Computed values

We ran r²SCAN on Hg3Lu2Y in P4/mmm and found that its density is 11.83 g/cm³, its mean distance to the nearest neighbour is 3.149 Å, its lattice constant a is 3.653 Å, its lattice constant c is 10.94 Å and its mean distance from the Hg site to its 14 nearest neighbours is 3.372 Å.

When KYS2 in P63/mmc is calculated with GGA-PBEsol, the density is 3.185 g/cm³, the mean distance to the nearest neighbour is 2.841 Å, the lattice constant a is 3.988 Å, the lattice constant c is 14.55 Å and the mean distance from the Y site to its 6 nearest neighbours is 2.736 Å.

We ran r²SCAN+rVV10 on Pb4H8N2S2 in C2/c and found that its density is 5.980 g/cm³, its mean distance to the nearest neighbour is 1.556 Å, its lattice constant a is 13.24 Å, its lattice constant b is 5.804 Å, its lattice constant c is 13.44 Å and its β of the conventional cell is 92.30 °.

We ran r²SCAN+rVV10 on HfSSe in Pm and found that its density is 6.743 g/cm³, its mean distance to the nearest neighbour is 2.578 Å, its lattice constant a is 6.380 Å, its lattice constant b is 3.686 Å, its lattice constant c is 12.13 Å and its β of the conventional cell is 90.55 °.

We ran GGA-PBEsol on Au3Mn in I4/mmm (remark: not the ground state) and found that its density is 16.36 g/cm³, its mean distance to the nearest neighbour is 2.827 Å, its lattice constant a is 4.042 Å, its lattice constant c is 16.04 Å and its mean distance from the Au site to its 12 nearest neighbours is 2.851 Å.

When AgZrGe2 in P4/nmm is calculated with r²SCAN, the density is 7.921 g/cm³, the mean distance to the nearest neighbour is 2.760 Å, the lattice constant a is 3.863 Å, the lattice constant c is 9.673 Å and the mean distance from the Ag site to its 8 nearest neighbours is 2.743 Å.

Experimentally, YSi2 (I41/amd) has a density of 4.39 g/cm³ (tetragonal, theoretical density) and a = 4.04, c = 13.42 Å (alpha-ThSi2 type). When ThSi2-type yttrium disilicide is calculated with GGA-PBEsol, the density is 4.292 g/cm³, the mean distance to the nearest neighbour is 2.562 Å, the lattice constant a is 3.916 Å, the lattice constant c is 14.64 Å and the mean distance from the Y site to its 12 nearest neighbours is 3.060 Å.

When TiBiF6 in R-3 is calculated with r²SCAN, the density is 4.976 g/cm³, the mean distance to the nearest neighbour is 2.013 Å, the lattice constant a is 5.343 Å, the lattice constant c is 15.02 Å and the mean distance from the Ti site to its 6 nearest neighbours is 1.975 Å.

When MoPt4 in R-3m is calculated with r²SCAN, the density is 19.04 g/cm³, the mean distance to the nearest neighbour is 2.745 Å, the lattice constant a is 2.773 Å, the lattice constant c is 34.42 Å and the mean distance from the Pt site to its 12 nearest neighbours is 2.795 Å.

We ran GGA-PBEsol on Li6AsBi in P-6m2 and found that its density is 3.719 g/cm³, its mean distance to the nearest neighbour is 2.599 Å, its lattice constant a is 4.553 Å, its lattice constant c is 8.095 Å and its mean distance from the Bi site to its 11 nearest neighbours is 2.855 Å.

In experiments on PbSiO3 (P2/c), the density is 6.49 g/cm³ (monoclinic, 293 K) and a = 11.195, b = 7.037 Å (single crystal, single-crystal X-ray diffraction, on the paper's own axes). We ran GGA-PBEsol on alamosite (lead metasilicate) and found that its density is 6.321 g/cm³, its mean distance to the nearest neighbour is 1.762 Å, its lattice constant a is 11.20 Å, its lattice constant b is 7.050 Å, its lattice constant c is 12.99 Å and its β of the conventional cell is 119.5 °.

When Pb3Sn3C4Ge2 in P3m1 (pressure: 1 GPa) is calculated with r²SCAN, the density is 7.623 g/cm³, the mean distance to the nearest neighbour is 2.295 Å and the mean distance from the Pb site to its first shell of neighbours is 2.269 Å.

We ran r²SCAN on stannite-type ZnAg2GeSe4 and found that its density is 5.599 g/cm³, its mean distance to the nearest neighbour is 2.465 Å, its lattice constant a is 5.629 Å, its lattice constant c is 12.54 Å and its mean distance from the Se site to its 4 nearest neighbours is 2.536 Å.

We ran r²SCAN on Al2Ga4NSb5 in Pm and found that its density is 5.134 g/cm³, its mean distance to the nearest neighbour is 2.422 Å, its lattice constant a is 7.238 Å, its lattice constant b is 4.192 Å, its lattice constant c is 10.19 Å and its β of the conventional cell is 90.25 °.

We ran GGA-PBEsol on PdMoSi in Pnma and found that its density is 9.076 g/cm³, its mean distance to the nearest neighbour is 2.416 Å, its lattice constant a is 5.997 Å, its lattice constant b is 3.863 Å, its lattice constant c is 7.280 Å and its mean distance from the Mo site to its 15 nearest neighbours is 2.892 Å.

When BiZnCs in P4/nmm is calculated with r²SCAN, the density is 6.259 g/cm³, the mean distance to the nearest neighbour is 3.187 Å, the lattice constant a is 4.919 Å, the lattice constant c is 8.932 Å and the mean distance from the Cs site to its 9 nearest neighbours is 3.895 Å.

We ran HSE on Hf2Ca3S7 in I4/mmm and found that its density is 4.066 g/cm³, its mean distance to the nearest neighbour is 2.571 Å, its lattice constant a is 4.907 Å, its lattice constant c is 23.80 Å and its mean distance from the Ca site to its first shell of neighbours is 3.321 Å.

We ran r²SCAN on Mg4Ge4Te3SSe4 in P1 and found that its density is 4.688 g/cm³, its mean distance to the nearest neighbour is 2.619 Å, its lattice constant a is 6.926 Å, its lattice constant b is 8.176 Å, its lattice constant c is 8.363 Å and its mean distance from the Ge site to its 6 nearest neighbours is 2.975 Å.

When V2Sr3Se7 in I4/mmm is calculated with r²SCAN, the density is 4.956 g/cm³, the mean distance to the nearest neighbour is 2.657 Å, the lattice constant a is 4.776 Å, the lattice constant c is 26.95 Å and the mean distance from the V site to its 5 nearest neighbours is 2.430 Å.

When HgAu2SiSSe3 in Cm is calculated with GGA-PBEsol, the density is 7.838 g/cm³, the mean distance to the nearest neighbour is 2.333 Å, the lattice constant a is 8.582 Å, the lattice constant b is 8.071 Å, the lattice constant c is 6.884 Å and the β of the conventional cell is 127.6 °.

We ran r²SCAN on MoNb6 in R-3 and found that its density is 8.813 g/cm³, its mean distance to the nearest neighbour is 2.791 Å, its lattice constant a is 12.18 Å, its lattice constant c is 2.873 Å and its mean distance from the Mo site to its 8 nearest neighbours is 2.811 Å.

We ran HSE on MnRbCsCl4Br2 in I-4m2 and found that its density is 3.348 g/cm³, its mean distance to the nearest neighbour is 2.637 Å, its lattice constant a is 7.454 Å, its lattice constant c is 10.26 Å and its mean distance from the Rb site to its 12 nearest neighbours is 3.706 Å.

We ran r²SCAN+rVV10 on WOBrCl3 in P1 and found that its density is 4.474 g/cm³, its mean distance to the nearest neighbour is 2.141 Å, its lattice constant a is 6.331 Å, its lattice constant b is 6.442 Å, its lattice constant c is 7.753 Å and its mean distance from the W site to its first shell of neighbours is 1.753 Å.

As measured, unstrained FeBaO3 (perovskite type) has a density of 6.303 g/cm³ (X-ray cell volume). We ran r²SCAN on cubic perovskite FeBaO3 (-1.2% [001] uniaxial strain) and found that its density is 6.569 g/cm³, its mean distance to the nearest neighbour is 2.125 Å, its shortest distance from O to its first shell of neighbours is 1.947 Å, its longest distance from O to its first shell of neighbours is 1.978 Å and its mean transverse strain is 0.399 %.